Computed values

| formula | space group | case | method | calculated band-gap energy [eV] | experiment |
|---|---|---|---|---|---|
| hexagonal ordered GaSe$_{0.5}$S$_{0.5}$ | No. 186 | +1.5% equibiaxial strain in (0001), other strain components zero | revPBE+D3 | 0.78 | - |
| YH3O3 | P63/m | on the lattice of GdH3O3 | DFT-PBE | 3.66 | - |
| ZrTiTa2Si2 | Amm2 | - | DFT-PBEsol | 0.00 | - |
| tetragonal Ti$_{2}$NiSi | No. 119 | - | revPBE | 0.00 | - |
| orthorhombic ordered Cd$_{0.8}$Zn$_{0.2}$Te | No. 44 | - | HSE06@PBE | 1.43 | Cd0.8Zn0.2Te (alloy, F-43m): optical gap 1.57 eV (300 K, transmission cut-on energy, optical transmission) |
| orthorhombic Ga$_{3}$As$_{2}$Sb | No. 44 | - | HSE06@PBE | 0.75 | - |
| Sr2LaRuO6 | R-3 | (11-20) biaxial strain, ε = -3% | PBE0@PBE | 2.96 | - |
| orthorhombic BiTaO$_{4}$ | No. 65 | - | GW (G₀W₀@PBE) | 2.80 | BiTaO4 (phase not stated): band gap 2.7 eV |
| hexagonal In$_{4}$O$_{4}$SeS | No. 187 | -1% (0001) biaxial strain | DFT (LDA) | 0.00 | - |
| 2H-SiC | - | wurtzite-type initial configuration | GW (G₀W₀@PBE) | 3.14 | band gap 3.2 eV (2H) |
| monoclinic NaP$_{2}$BiSe$_{6}$ | No. 4 | +0.5% (001) biaxial strain | DFT-PBE | 1.65 | - |
| ZrMo7Si8 | Pmmm | - | DFT (LDA) | 0.00 | - |
| trigonal ordered In$_{0.5}$Al$_{0.5}$Sb | No. 156 | -1.2% (0001) biaxial strain | hybrid DFT (HSE06) | 0.79 | - |
| trigonal ordered In$_{0.5}$Ga$_{0.5}$P | No. 156 | 50% unlike-species pairs, P3m1 ordering | HSE06@PBE | 1.56 | In0.5Ga0.5P (alloy, F-43m): band gap 1.98 eV |
| trigonal ordered W$_{0.5}$Mo$_{0.5}$SSe | No. 156 | - | GFN1-xTB (tight binding) | 0.99 | W0.5Mo0.5SSe (alloy, P63/mmc): optical gap 1.74 eV (nanostructure, UV-Vis absorbance) |
| AgCuCl2 | P3m1 | - | GW (G₀W₀@PBE) | 1.14 | - |